Calculated properties

At the LAK level, RhCuAl (P3m1) (at 9 GPa) shows a volume of 13.2 Å³ per atom.

At the MACE-MPA-0 (machine-learned potential) level, SnSiC2 (P3m1) (+2.4% biaxial strain in the (0001) plane) shows an energy relative to the unstrained cell of 15.46 meV/atom and a mean in-plane stress, positive in tension of 7.362 GPa.

At the PET-OMAD-S (machine-learned potential) level, In3Al3N5P (P3m1) shows a formation energy of -0.54 eV per atom.

At the PBE level, Nb5V2Ni6 (R-3m) shows a lattice constant a of 4.875 Å and a lattice constant c of 26.44 Å.

In experiments on MnS (α, Fm-3m), the ordered moment is 5 μB (for Mn, 4.2 K). According to revPBE, MnS (P63/mmc) (remark: not the ground state; doubtful: it relaxed to a cell whose proportions differ from the given one's by over 8%) has a density of states at the Fermi level of 0.696 states/eV per atom, a mean Fermi velocity of 3.320 10⁵ m/s, a spin polarisation near the Fermi level of 31.67 % and a largest spin moment on one atom of 4.104 μB.

According to PET-MAD-S 1.6 (machine-learned potential), In2AsSb (P3m1) has a volume of 31.6 Å³ per atom.

According to LDA, Ta3CN2 (Cm) (remark: doubtful: it includes the strain energy of another functional's geometry) has a formation energy of -1.31 eV per atom.

At the PET-OMat-S (machine-learned potential) level, MgHg5S6 (Cm) shows a bulk modulus of 51 GPa.

According to AM05, Zn2GaIn3O8 (R-3m) (+2.4% (0001) biaxial strain) has an energy relative to the unstrained cell of 11.03 meV/atom and a mean in-plane stress, positive in tension of 6.090 GPa.

According to PBE+D3(BJ), MgInTe2I (P2/m) has a volume of 33.2 Å³ per atom.

In experiments on unstrained AlN (P63mc), the volume is 10.43 Å³/atom (diffraction). At the LDA level, wurtzite AlN (P63mc) (-1% biaxial strain in the (0001) plane) shows a volume of 10.1 Å³ per atom.

In experiments on MoTe2 (1T' monoclinic, P21/m), a = 6.339, b = 3.466, c = 13.844 Å (X-ray diffraction, on the paper's own axes). In experiments on unstrained MoTe2 (β, monoclinic, P21/m), the density is 7.67 g/cm³. At the PBE+D3(BJ) level, 1T'-molybdenum ditelluride (-0.8% (001) biaxial strain) shows a lattice constant a of 6.284 Å, a lattice constant b of 3.442 Å, a lattice constant c of 13.38 Å, a density of 8.075 g/cm³, a mean distance to the nearest neighbour of 2.727 Å and a shortest distance from Te to its first shell of neighbours of 2.700 Å.